With r2SCAN0, we obtain for Si7CGe6 in R3 a calculated widest gap near the Fermi level of 1.937 eV and a calculated gap between filled and empty levels of 1.937 eV.
Calculations on a neutral N vacancy in AcZn2VN4 in I-42m (32-atom cell) with hybrid DFT (HSE06) (remark: doubtful) yield a calculated widest gap near the Fermi level of 0.981 eV.
When undoped Zr3N4 (cubic (c-Zr3N4), I-43d) is measured, the band gap is 1.6 eV. With DFT (r2SCAN), we obtain for Cu substituting for Zr in c-Zr3N4 in I-43d (8.33% Cu) a calculated widest gap near the Fermi level of 0.741 eV and a calculated gap between filled and empty levels of 0.000 eV.
Experiment gives undoped BiIO4 (Pca21) an optical gap of 3.27 eV (indirect, hydrothermal photocatalyst powder, UV-vis diffuse reflectance Tauc). With HSE06+D3(BJ), we obtain for H incorporated on the O sublattice (H_{O}) (site 2 of 4) in BiIO4 in #29 (1-in-16 replacement) a calculated widest gap near the Fermi level of 0.942 eV and a calculated gap between filled and empty levels of 0.000 eV.
Measurements on AgAlO2 (Pna21) find a band gap of 2.83 eV. Calculations on 2H-silver aluminate with hybrid DFT (HSE06) yield a calculated widest gap near the Fermi level of 2.929 eV and a calculated gap between filled and empty levels of 2.929 eV.
Calculations on C incorporated on the Ge sublattice (C_{Ge}) (site 1 of 5) in Ge5Si7 in #6 (1-in-10 replacement) with r2SCANh yield a calculated widest gap near the Fermi level of 0.816 eV and a calculated gap between filled and empty levels of 0.816 eV.
Calculations on a neutral Li-site vacancy (V_{Li}) in LiH2SeI in #51 (40-atom host supercell) with TASK yield a calculated widest gap near the Fermi level of 4.585 eV and a calculated gap between filled and empty levels of 0.000 eV.
Calculations on a neutral Bi vacancy in Sr2Bi2O5 in P21/c (36-atom cell) with DFT (PBEsol) yield a calculated widest gap near the Fermi level of 1.694 eV and a calculated gap between filled and empty levels of 0.079 eV.
As measured, YVO4 (I41/amd) has a band gap of 3.8 eV. With hybrid DFT (HSE06), we obtain for scheelite-type YVO4 in I41/a a calculated widest gap near the Fermi level of 4.346 eV and a calculated gap between filled and empty levels of 4.346 eV.
With hybrid DFT (HSE06), we obtain for Zn incorporated on the Ag sublattice (Zn_{Ag}) in CsRb2Ag3Bi2 in #166 (1-in-12 replacement) a calculated widest gap near the Fermi level of 1.399 eV and a calculated gap between filled and empty levels of 0.000 eV.
Calculations on a neutral Te-on-Se antisite defect (Te_{Se}) in Al2TeSe4 in #87 (28-atom host supercell) with DD-r2SCANH yield a calculated widest gap near the Fermi level of 2.215 eV and a calculated gap between filled and empty levels of 2.215 eV.
With hybrid DFT (HSE06), we obtain for Zn4STe3 in #8 a calculated widest gap near the Fermi level of 1.784 eV and a calculated gap between filled and empty levels of 1.784 eV.
With hybrid DFT (HSE06), we obtain for BaSrTiS4 in #11 a calculated widest gap near the Fermi level of 3.141 eV and a calculated gap between filled and empty levels of 3.141 eV.
With hybrid DFT (HSE06), we obtain for Cu2Ga2STe3 in #5 a calculated widest gap near the Fermi level of 1.460 eV and a calculated gap between filled and empty levels of 1.460 eV.
With hybrid DFT (HSE06), we obtain for Si substituting for Tl (6-fold site) in NaAgTl2F6 in R3 (1 in 6) a calculated widest gap near the Fermi level of 1.223 eV, a calculated gap between filled and empty levels of 1.174 eV, a net spin moment of the cell of 1 μB and a largest spin moment on one atom of 0.287 μB.
Experimentally, undoped Al2O3 (θ, C2/m) has a band gap of 7.4 eV. Calculations on Er incorporated on the Al sublattice (Er_{Al}) (4-fold site) in theta-alumina (1-in-24 replacement) with hybrid DFT (HSE06) (remark: doubtful) yield a calculated widest gap near the Fermi level of 6.244 eV.